crystal, symmetry, case, theory, remark, result, measured
ZrMo2C, "Cmmm, #65", -, HSE, -, density of states within about 0.2 eV of the Fermi level 0.548 states/eV per atom; mean Fermi velocity 3.857 10⁵ m/s, -
BaSrTe2O8, "R-3, #148", -, r²SCAN, -, energy of formation -1.76 eV per atom, -
SiTeS4, P2/m, -, r2SCAN+D3(BJ), -, density 3.658 g/cm³; mean distance to the nearest neighbour 2.384 Å; lattice constant a 5.872 Å; lattice constant b 3.485 Å; lattice constant c 6.299 Å; β of the conventional cell 91.32 °, -
MgCdSSe, "P3m1, #156", at 2 GPa, M06-SX, -, calculated band gap 2.41 eV, -
NaBC, "P63/mmc, #194", "biaxially strained by +3% in the (0001) plane, cell otherwise fixed", GGA-PBEsol, doubtful, mean electronic relative permittivity 9.046; long-wavelength refractive index (mean over directions) 3.008, -
LaAuPdIn, R3m, -, r²SCAN, -, energy of formation -0.79 eV per atom, -
K2CuIrH6, "P-3m1, #164", +0.5% equibiaxial strain in (0001), MACE-MPA-0+D3(BJ) (machine-learned potential), -, "energy relative to the unstrained cell 0.137 meV/atom; mean in-plane stress, positive in tension 0.316 GPa", -
Ag4CuNCl2, Immm, -, AM05, without LO-TO splitting, top optical phonon 811 cm⁻¹, -
AgCuAsO4, "I-4, #82", +4.5% [100]/[001] shear strain, r2SCAN-L, -, net moment 0.14 μB per atom, -
Al5As2Sb3, "I-4m2, #119", -, GGA-PBEsol, -, elastic constant C13 45.21 GPa; elastic constant C33 88.29 GPa; elastic constant C44 40.60 GPa; Poisson's ratio (Hill average) 0.273; Vickers hardness (empirical estimate) 4.838 GPa; longitudinal speed of sound in a polycrystal 5.034 km/s, -
AlIn3Si2S2, "C2, #5", -, HSE, -, calculated band gap 1.61 eV, -
rhombohedral perovskite potassium niobate, -, uniaxial [1-100] strain of +1%, PET-OMAD-S+D3(BJ) (machine-learned potential), "doubtful: the cells may differ in a second way, such as a distortion that only some of them made, so their differences needn't come from the stated change", volume 12.6 Å³ per atom, unstrained KNbO3 (P4mm): volume = 12.98 Å³/atom (diffraction)
Hf2NSe, "P63/mmc, #194", -, r²SCAN, -, volume 15.4 Å³ per atom, -
BeAg2GeTe3Se, "P1, #1", +1.5% equibiaxial strain in (001), HSE, -, longest distance from Ag to its first shell of neighbours 2.849 Å; strain normal to the (001) plane -1.980 %, -
La2MnSn, "R3m, #160", -, LDA (VWN), not the ground state, net moment 0.69 μB per atom, -
BeCd2Hg3Te6, "P3m1, #156", -, r²SCAN, -, volume 33.2 Å³ per atom, -
MnFeIr2, "I-4m2, #119", -, PET-OMat-S (machine-learned potential), -, lowest optical phonon at the zone centre (negative if imaginary) 141.7 cm⁻¹, -
WAlO4, "Cmmm, #65", uniaxial [001] strain of -4.5%, LDA, -, density of states within about 0.2 eV of the Fermi level 0.199 states/eV per atom, -
thortveitite (scandium disilicate), "C2/m, #12", -1.5% equibiaxial strain in (100), rigid-ion Morse (force field), -, volume 11.4 Å³ per atom, unstrained Sc2Si2O7 (C2/m): volume = 11.47 Å³/atom (diffraction)
BaPt3Ag2, "P6/mmm, #191", -, SCAN, doubtful: it includes the strain energy of another functional's geometry, energy of formation -0.46 eV per atom, -
Sr4Zn3HgAs4, "P1, #1", -, MACE-MPA-0 (machine-learned potential), -, volume 26.8 Å³ per atom, -
Li2BaSrP2, "Imm2, #44", -, optB88-vdW, doubtful, mean electron mass 0.43 electron masses, -
Si5C3, "Amm2, #38", at 4 GPa, GFN1-xTB (tight binding), -, density of states within about 0.2 eV of the Fermi level 0.222 states/eV per atom, -
TiCrRu6, "P4/mmm, #123", -, HSE, -, volume 13.3 Å³ per atom, -